Calculated properties

Ca2RuH6 (Fm-3m)
functional: r2SCAN+rVV10
density ρ: 3.40 g/cm3
ΔE vs. competing phases: -257 meV atom⁻¹
atomization energy per atom: 3.52 eV/atom
lab value: density = 3.32 g/cm³ (fluorite-type metal lattice)

rhombohedral NiPtF6 (R-3)
functional: r2SCAN
E_f: -1.83 eV/atom

AlGa3As2Sb2 strained by +0.8% and capped with GaIn3As4, cation layer first
functional: VASP (PBE)
remark: positive if it keeps its carrier in the second material
valence-band discontinuity ΔEV: 0.249 eV
conduction band edge offset: -0.460 eV

Ho3RuPt2 (P4/mmm)
functional: r2SCAN
E_f: -1.07 eV/atom

monoclinic ScRhV2O8 (C2/m)
functional: r2SCAN
computed energy gap: 1.78 eV

monoclinic CsPt2P2(001) surface (C2/m)
functional: r2SCAN
E_vac − EF: 0.95 eV

tetragonal CaIn2Se4 (I-4)
functional: HSE06+D3
computed minimum direct band gap: 2.68 eV
density ρ: 5.14 g/cm3
ΔE vs. competing phases: 80 meV atom⁻¹

tetragonal BaCo2GeSi (I4mm)
functional: r2SCAN
density ρ: 6.18 g/cm3
ΔE vs. competing phases: 115 meV atom⁻¹
atomization energy per atom: 4.37 eV/atom
DOS at EF: 0.29 per eV per atom

GaN: the GaN(10−10) surface with 2 Cl and 1 H added, structure 32e51a
functional: our DFT code (PBEsol)
energy relative to the initial configuration: 2.25 eV

hexagonal SmPd2Au3 (P6/mmm)
functional: r2SCAN
remark: 4f moments left out
net magnetic moment μ: 0.00 μB/atom

Si: silicon with 1 Ga added and 3 Si removed, structure 73d0b1
functional: our DFT code (PBEsol)
energy relative to the initial configuration: 0.00 eV

full-Heusler Rh2MnPb
functional: r2SCAN
mean atomic volume: 16.1 Å^3/atom
lab value: volume = 15.87 Å³/atom (diffraction)